With TASK, we obtain for ordered Mg<sub>0.25</sub>Cd<sub>0.25</sub>Zn<sub>0.5</sub>S (space group R3m) (under biaxial strain of -0.75% in the (0001) plane) a calculated band gap of 3.3 eV. With DFT (LDA), we obtain for HfWB<sub>2</sub> (space group Amm2) (remark: doubtful) a mean Fermi velocity of 4.783 10⁵ m/s. With PET-OMat-S (machine-learned potential), we obtain for Y<sub>2</sub>WCo<sub>2</sub> (space group Immm) (remark: without LO-TO splitting) a highest zone-center phonon of 228 cm-1. Calculations on B1 TiC with optB88-vdW yield a density of states within about 0.2 eV of the Fermi level of 0.148 states/eV per atom. With rVV10, we obtain for ordered Sn<sub>2</sub>Ge<sub>2</sub>H<sub>3</sub>Cl<sub>5</sub> (space group P-1) a formation energy of -0.5 eV/atom. With SevenNet-l3i5 (machine-learned potential), we obtain for Ba<sub>3</sub>ZnP<sub>2</sub>O (space group P4/mmm) a shear modulus (Hill average) of 13.68 GPa, a Young's modulus (Hill average) of 36.64 GPa, an elastic constant C11 of 52.35 GPa, an elastic constant C12 of 22.78 GPa, an elastic constant C13 of 24.78 GPa and an elastic constant C33 of 112.9 GPa. Calculations on CoPt3Ni12 (space group P4/mmm) with DFT-r2SCAN (remark: doubtful: it includes the strain energy of another functional's geometry) yield a formation energy of -0.1 eV/atom. Calculations on LaYAl<sub>2</sub>O<sub>6</sub> (space group Imm2) (under an applied pressure of 6 GPa) with vdW-DF-cx (remark: doubtful) yield a hole mass (harmonic mean over directions) of 1.040 m_e. With DFT-PBEsol, we obtain for SmIr<sub>3</sub>B (space group Pm-3m) (under biaxial strain of -1.5% in the (001) plane) a volume of 15 Å³/atom. Calculations on ordered In<sub>0.5</sub>Ga<sub>0.5</sub>As<sub>0.5</sub>Sb<sub>0.5</sub> (space group P4/mmm) with DFT-r2SCAN yield a lattice constant a of 4.025 Å, a lattice constant c of 5.838 Å, a density of 6.694 g/cm³ and a mean distance to the nearest neighbour of 2.846 Å. Calculations on rutile SnO<sub>2</sub> (space group P4<sub>2</sub>/mnm) (uniaxially strained by -0.8% along [110]) with TASK yield a calculated smallest direct gap of 2.806 eV. As measured, SnO2 (P42/mnm) has a band gap of 3.5 eV (n-type electrode). Calculations on WSe2 (space group P-6m2) (+3.6% shear strain between [11-20] and [1-100]) with r2SCAN+rVV10 yield a calculated smallest direct gap of 1.637 eV. Experiment gives unstrained WSe2 (P63/mmc) a smallest direct gap of 1.62 eV (300 K, piezoreflectance). Calculations on Lu<sub>2</sub>YAlO<sub>6</sub> (space group R-3) with DFT-PBEsol yield a hole mass (harmonic mean over directions) of 1.979 m_e. Calculations on C<sub>16</sub>H<sub>4</sub>Cl<sub>4</sub>Bi<sub>4</sub> (space group P-1) with r2SCAN+D3(BJ) yield a formation energy of 0.3 eV/atom. Calculations on Co5PtCu (space group I4mm) with AM05 yield a magnetic moment of 1.2 μB/atom. Calculations on LaVNO (space group P4/mmm) with PET-OMat-S (machine-learned potential) yield an elastic Debye temperature of 439.3 K. With DFT-PBEsol, we obtain for PtSiGe (space group Imma) a density of states within about 0.4 eV of the Fermi level of 0.341 states/eV per atom and an energy relative to the P4/nmm order of 13.66 meV/atom. Calculations on ZrTa4Mo (space group Amm2) with DFT-r2SCAN yield a density of 13.78 g/cm³, a mean distance to the nearest neighbour of 2.785 Å, a lattice constant a of 4.746 Å, a lattice constant b of 3.290 Å, a lattice constant c of 14.06 Å and a mean distance from the Zr site to its 8 nearest neighbours of 2.904 Å. With PET-OMat-S (machine-learned potential), we obtain for CrTa<sub>4</sub>NbC<sub>6</sub> (space group P2/m) a formation energy of -0.5 eV/atom. Calculations on RuO<sub>4</sub> (space group I-42m) with LDA+U yield a shear modulus (Hill average) of 14.71 GPa, a Young's modulus (Hill average) of 36.87 GPa, an elastic constant C11 of 45.30 GPa, an elastic constant C12 of 6.21 GPa and an elastic constant C13 of 18.70 GPa. Calculations on Cr3As2O8 (space group P-1) with MACE-MPA-0 (machine-learned potential) (remark: not the ground state) yield a lowest optical phonon at the zone centre (negative if imaginary) of 83.19 cm⁻¹. Calculations on Ba<sub>2</sub>AgGa<sub>2</sub>O<sub>6</sub> (space group C2/m) with MVS yield a calculated band gap of 0.0 eV. Calculations on MgIn2 (space group I4/mmm) with DFT-HSE06 yield a density of states within about 0.2 eV of the Fermi level of 0.409 states/eV per atom, a mean Fermi velocity of 11.51 10⁵ m/s, a Poisson's ratio (Hill average) of 0.404, a longitudinal speed of sound in a polycrystal of 2.988 km/s, a transverse speed of sound in a polycrystal of 1.198 km/s and an elastic Debye temperature of 139.3 K. With DFT-HSE06, we obtain for Nb2Ru7Co3 (space group Pm) a density of states within about 0.4 eV of the Fermi level of 0.575 states/eV per atom.